{"compound": "KCaIrH6", "space_group": "F-43m", "method": "GGA-PBEsol", "atomic volume [Å3/atom]": 11.6}
{"compound": "ZnTlInSnP4", "space_group": "I-4", "method": "SOGGA11", "atomic volume [Å3/atom]": 24.9}
{"compound": "TiPdGe", "space_group": "F-43m", "method": "AM05", "atomic volume [Å3/atom]": 16.9, "experiment": "TiPdGe (P-62m): volume = 15.52 Å³/atom (293 K, diffraction)"}
{"compound": "Ag2CdSnS4", "space_group": "Pm", "method": "r²SCAN", "atomic volume [Å3/atom]": 24.8}
{"compound": "CSi2", "space_group": "Imm2", "method": "r²SCAN", "atomic volume [Å3/atom]": 12.9}
{"compound": "ZnAlBS4", "space_group": "I-4", "method": "HSE", "atomic volume [Å3/atom]": 18.8}
{"compound": "Mg2PdAuAl", "space_group": "C2/c", "method": "HSE", "atomic volume [Å3/atom]": 18.2}
{"compound": "Fr5HBr4", "space_group": "I4/m", "method": "optPBE-vdW", "atomic volume [Å3/atom]": 49.1}
{"compound": "AuAsO4", "space_group": "I-4", "method": "GGA-PBEsol", "atomic volume [Å3/atom]": 13.7}
{"compound": "Heusler GdPd2In", "system": "under biaxial strain of -1% in the (001) plane", "method": "r²SCAN", "atomic volume [Å3/atom]": 19.5, "experiment": "unstrained GdPd2In (Fm-3m): volume = 19.27 Å³/atom (diffraction)"}
{"compound": "ScGaAl2N4", "space_group": "P3m1", "system": "uniaxial strain ∥ [0001]: -0.5%", "method": "mBEEF", "atomic volume [Å3/atom]": 11.6}
{"compound": "Cd6Zn2SSe7", "space_group": "P3m1", "method": "r²SCAN", "atomic volume [Å3/atom]": 26.9}
{"compound": "Pt5IrGe2Si", "space_group": "Amm2", "method": "OFR2", "atomic volume [Å3/atom]": 15.1}
{"compound": "Al2S3", "space_group": "C2/m", "system": "-2% biaxial strain in the (001) plane", "method": "MACE-MPA-0+D3(BJ) (machine-learned potential)", "atomic volume [Å3/atom]": 21.3}
{"compound": "InPd2Cu", "space_group": "Fm-3m", "method": "HSE", "atomic volume [Å3/atom]": 15.4}
{"compound": "zirconium(IV) sulfide (ZrS2)", "space_group": "P63mc", "method": "HSE06+D3(BJ)", "atomic volume [Å3/atom]": 21.6}